Computed values

TaHfLi2 (space group Pmm2); PBEsol; volume 18.4 Å³ per atom
Sn4AuCo (space group C2/m); LDA; magnetic moment 0.07 μB per atom
zincblende CdSe; r2SCAN; bulk modulus 52 GPa; vs measured: CdSe (wurtzite, P63mc): bulk modulus 53 GPa
AgPtRu2 (space group P3m1); r2SCAN; lattice constant a 2.747 Å; lattice constant c 27.29 Å; density 14.11 g/cm³; mean distance to the nearest neighbour 2.668 Å; shortest distance from Ag to its first shell of neighbours 2.747 Å; longest distance from Ag to its first shell of neighbours 2.916 Å